First-principles data

vdW-DF-C09 predicts that Cr2PdTe6 (P-31m) (remark: doubtful: it includes the strain energy of another functional's geometry) has a ΔE_f of -0.14 eV/atom.
PET-OMat-S (machine-learned potential) gives a neutral yttrium antisite on the cobalt site in YCo4Ni8 (C2/m) (26-atom supercell, referenced to the pure elements) an E_form of 1.64 eV.
HISS predicts that the (100) surface of Sr2Pd4P3 (I-4m2) (6.3 Å film) has a work function φ of 4.01 eV.
DFT-HSE06 gives In substituting for Au (next to 8 Au and 2 Zn) in BaAu11Zn (C2/m) (4.55% In) a near-Fermi-level density of states (DOS, window half-width ≈ 0.4 eV) of 0.236 states/eV per atom.
DFT-r2SCAN predicts that a freestanding sheet of TiS2 (P63mc) (layer count 1) has a VBM depth below vacuum of 6.02 eV.
DFT-PBEsol predicts that a neutral hydrogen interstitial in Ti10CuSb5 (C2) (32-atom supercell, referenced to the pure elements) has an E_form of -0.48 eV.
DFT-HSE06 predicts that a (10-10)-oriented Y3Ir2NiAl3 surface (P-62m) (t_film = 12.0 Å) has a calculated electronic band gap of 0.00 eV.
DFT-HSE06 gives a lead substitutional on copper (site 2 of 3) in ordered CuGa0.5Al0.5O2 (Imm2) (sublattice concentration 1/8) (remark: doubtful) a calculated largest E_g near the Fermi energy of 0.822 eV. In the lab, undoped CuGa0.5Al0.5O2 (alloy, R-3m) shows a band gap of 2.84 eV (optical absorption).
DFT-r2SCAN gives Ir substituting for Co in CoPt7 (Fm-3m) (1 in 4) (remark: doubtful) a ΔE_sub of 1.51 eV.
DFT-HSE06 predicts that a (11-20)-oriented Mg3Y4Bi surface (R-3m) (t_film = 13.3 Å) (remark: doubtful: it includes the strain energy of another functional's geometry) has a surface energy γ of 0.88 J/m2.
DFT-PBEsol gives a neutral vacancy on the ruthenium sublattice (next to 6 Sn and 3 U) in URuSn (P31m) (27-atom supercell, referenced to the pure elements) an E_form of 0.99 eV.
DFT (LDA) gives a neutral hydrogen interstitial in AgBiW2O8 (I-4) (supercell of 24 atoms) a total spin moment per cell of 0.999 μB and a maximum local spin moment of 0.667 μB.
r2SCAN+rVV10 gives CrNi5 (P4/mmm) a near-Fermi-level density of states (DOS, window half-width ≈ 0.2 eV) of 1.135 states/eV per atom, a degree of spin polarisation around E_F of -38.58 % and a maximum local spin moment of 0.811 μB.
DFT-HSE06 predicts that Al4Te3S3 (Cm) has a crystal density of 3.474 g/cm3, an avg. NN distance r_NN of 2.379 Å, an a of 12.46 Å, a b of 7.292 Å, a length of lattice vector c of 7.241 Å and a lattice angle β of the conventional cell of 121.5 degrees.
DSH predicts that a lead substitutional on chromium in CrAsO4 (Pnma) (sublattice concentration 1/8) has a total spin moment per cell of 20 μB and a maximum local spin moment of 2.955 μB.
BEEF-vdW predicts that a neutral hafnium antisite on the indium site in HfFeRhIn (F-43m) (32-atom supercell, referenced to the pure elements) (remark: doubtful: it includes the strain energy of another functional's geometry) has an E_form of -0.70 eV.